DFT results

V₂TaNbC₄ (space group P4/mmm) by MACE-MPA-0 (machine-learned potential) -> elastic constant C44 144.3 GPa, Poisson's ratio (Hill average) 0.258, longitudinal speed of sound in a polycrystal 8.083 km/s, transverse speed of sound in a polycrystal 4.615 km/s, elastic Debye temperature 703.0 K
Zr2VCN2 (space group P-3m1) by SevenNet-0 (machine-learned potential) -> elastic constant C44 52.56 GPa, Poisson's ratio (Hill average) 0.407, longitudinal speed of sound in a polycrystal 7.194 km/s, transverse speed of sound in a polycrystal 2.846 km/s, elastic Debye temperature 426.2 K
TiTaZrAl₅ (space group P4/mmm) by PET-OMAD-S (machine-learned potential) -> elastic constant C44 83.77 GPa, Poisson's ratio (Hill average) 0.249, longitudinal speed of sound in a polycrystal 5.885 km/s, transverse speed of sound in a polycrystal 3.404 km/s, elastic Debye temperature 441.4 K
YVO4 (space group I41/amd) by PET-OMAD-S (machine-learned potential) -> elastic constant C44 43.22 GPa, Poisson's ratio (Hill average) 0.335, longitudinal speed of sound in a polycrystal 6.814 km/s, transverse speed of sound in a polycrystal 3.397 km/s, elastic Debye temperature 480.9 K [lab value: C44 48.2 GPa (zircon, 300 K, ultrasonic); YVO4 (I41/amd): Poisson's ratio 0.33 (single crystal, Nd-doped)]